{"formula": "ordered K0.75Rb0.25I", "sg": "Cmmm, #65", "xc": "PET-MAD-S 1.6+D3(BJ) (machine-learned potential)", "compression modulus [GPa]": 12}
{"formula": "As2BRb3", "sg": "C2/c, #15", "case": "P = 1.5 GPa", "xc": "HSE", "remark": "without LO-TO splitting", "highest Γ-point phonon frequency [cm^-1]": 1010}
{"formula": "NiPtTa6", "sg": "Pm-3, #200", "xc": "M06-SX", "density of states within about 0.2 eV of the Fermi energy [states/eV per atom]": 0.459}
{"formula": "C2Ga2HfSc3", "sg": "P3m1, #156", "xc": "r²SCAN", "V/N [A^3/atom]": 16.9}
{"formula": "CaY2O4", "sg": "Cmcm", "xc": "HSE", "calculated direct gap E_g,dir [eV]": 4.851}
{"formula": "CuRh3", "sg": "P4/mmm, #123", "xc": "HSE", "remark": "doubtful: it includes the strain energy of another functional's geometry", "ΔE_f [eV/atom]": 0.05}
{"formula": "KLiRbTe4V", "sg": "I-4, #82", "xc": "GGA-PBEsol", "remark": "doubtful: the cell is unstable against strain in DFT", "c11 [GPa]": 29.37, "c12 [GPa]": 12.76, "c13 [GPa]": 8.61, "c33 [GPa]": 17.52, "c44 [GPa]": 0.73}
{"formula": "BaCuSi", "sg": "P63/mmc, #194", "xc": "HSE12s+SOC", "calculated E_g [eV]": 0.00}
{"formula": "L12 Ag3In", "case": "ε_[111] = +0.5%, uniaxial", "xc": "r²SCAN", "remark": "doubtful: the k-mesh, or the interpolation on it, may be too coarse", "strain energy [meV per atom]": -0.027, "uniaxial stress (+ tensile, − compressive) [GPa]": 0.110}
{"formula": "F6SrTi", "sg": "Fm-3m, #225", "xc": "M08-HX", "calculated direct gap E_g,dir [eV]": 11.23}
{"formula": "chalcopyrite BeN2Si", "xc": "MS0", "V/N [A^3/atom]": 8.3, "experimental value": "BeN2Si (Pna21): volume = 8.36 Å³/atom (diffraction)"}
{"formula": "CsO8RbSrTe2", "sg": "R3m, #160", "xc": "HSE", "calculated E_g [eV]": 4.64}